{"compound": "Pd6GaAl", "space_group": "P4/mmm", "system": "at 1.5 GPa", "method": "DFT-PBEsol", "electronic density of states near the Fermi level (within about 0.2 eV) [states/eV per atom]": 0.808}
{"compound": "FeSi-type RuSi", "space_group": "P213", "method": "AM05", "B_0 [GPa]": 238}
{"compound": "tetragonal NaMn2InTe4", "space_group": "I-42m", "system": "uniaxially strained by +1.5% along [110]", "method": "DFT-PBE", "length of lattice vector a [Å]": 6.673, "c [Å]": 12.51, "ρ [g/cm3]": 4.520, "mean distance to the closest neighbouring atom [Å]": 2.783, "shortest Na–neighbor distance in the first coordination shell [Å]": 3.042, "maximum first-shell bond length around sodium [Å]": 3.043}
{"compound": "monoclinic Si6C5Ge", "space_group": "Cm", "method": "DFT-PBE", "volume per atom [A^3/atom]": 12.0}
{"compound": "monoclinic SnGe2O6", "space_group": "C2", "method": "DFT-PBEsol", "m_e* [m₀]": 0.38}
{"compound": "tetragonal TiVO4", "space_group": "P-421m", "system": "(100) biaxial strain, ε = -3%", "method": "DFT-PBEsol", "volume per atom [A^3/atom]": 9.8}
{"compound": "D03 Fe3Ni", "method": "CHGNet 0.3.0 (machine-learned potential)", "volume per atom [A^3/atom]": 11.6}
{"compound": "trigonal WMo2", "space_group": "P-3m1", "system": "+3% [0001] uniaxial strain, lateral dimensions fixed", "method": "PET-OMat-S (machine-learned potential)", "remark": "without LO-TO splitting", "maximum zone-center phonon frequency (no LO-TO splitting) [1/cm]": 222}
{"compound": "rhombohedral In4AlP5", "space_group": "R3m", "method": "DFT-PBE", "m_e* [m₀]": 0.07}
{"compound": "rhombohedral BaAl2TiO6", "space_group": "R32", "method": "DFT-PBEsol", "direction-averaged hole mass m_h (harmonic mean) [m₀]": 0.963}
{"compound": "NaBiTi2O6", "space_group": "P4mm", "method": "DFT-PBE", "Voigt–Reuss–Hill shear modulus [GPa]": 21.66, "polycrystalline Young's modulus (Hill) [GPa]": 58.24, "elastic modulus C11 [GPa]": 196.8, "elastic modulus C12 [GPa]": 34.47, "elastic modulus C13 [GPa]": 46.71}
{"compound": "Sr2TiNbO6", "space_group": "P4/mmm", "system": "-3% biaxial strain in the (001) plane", "method": "DFT-PBE", "volume per atom [A^3/atom]": 12.3}
{"compound": "monoclinic Nb2W3C2N3", "space_group": "Pm", "method": "PET-OMat-S (machine-learned potential)", "remark": "without LO-TO splitting", "maximum zone-center phonon frequency (no LO-TO splitting) [1/cm]": 667}
{"compound": "cubic perovskite cesium calcium fluoride", "space_group": "Pm-3m", "system": "(001) biaxial strain, ε = +2%", "method": "GW (G₀W₀@PBE)", "computed E_gap [eV]": 10.35}
{"compound": "trigonal TiReS3Se", "space_group": "P3m1", "system": "(0001) biaxial strain, ε = -2%", "method": "DFT (LDA)", "magnetic moment [μB/atom]": 0.00}
{"compound": "B1 scandium nitride", "system": "(001) biaxial strain, ε = +4.5%", "expt.": "unstrained ScN (Fm-3m): band gap = 0.9 eV", "method": "DFT-PBEsol", "computed E_gap [eV]": 0.00}
{"compound": "In2PAs", "space_group": "I-42d", "system": "+0.5% uniaxial strain along [001]", "method": "DFT-PBEsol", "volume per atom [A^3/atom]": 26.8}
{"compound": "Ni2AsI", "system": "sheet", "method": "DFT (LDA)", "electronic density of states near the Fermi level (within about 0.2 eV) [states/eV per atom]": 1.600, "largest on-site spin moment [μ_B]": 0.000}
{"compound": "NiPt", "space_group": "Pm-3m", "system": "at 1.5 GPa", "method": "PET-OMat-S (machine-learned potential)", "volume per atom [A^3/atom]": 13.2}
{"compound": "GaAs", "space_group": "R-3m", "expt.": "GaAs (F-43m): highest zone-centre phonon = 268.2 cm⁻¹ (far-infrared ellipsometry)", "method": "MACE-MPA-0 (machine-learned potential)", "remark": "without LO-TO splitting", "maximum zone-center phonon frequency (no LO-TO splitting) [1/cm]": 219}
{"compound": "orthorhombic TaTiN2", "space_group": "Imm2", "system": "(010) biaxial strain, ε = +3%", "method": "PET-OMat-S (machine-learned potential)", "volume per atom [A^3/atom]": 10.9}
{"compound": "FeRu", "space_group": "P4/nmm", "method": "DFT-PBEsol", "volume per atom [A^3/atom]": 12.1}
{"compound": "cubic NiHgF3", "space_group": "Pm-3m", "method": "DFT-PBEsol", "remark": "doubtful", "B_0 [GPa]": 91}
{"compound": "monoclinic YSc2AlN4", "space_group": "C2/m", "system": "(100) biaxial strain, ε = +1%", "method": "DFT-PBE", "length of lattice vector a [Å]": 10.58, "b [Å]": 3.231, "c [Å]": 5.647, "ρ [g/cm3]": 4.570, "mean distance to the closest neighbouring atom [Å]": 2.212, "shortest Y–neighbor distance in the first coordination shell [Å]": 2.345}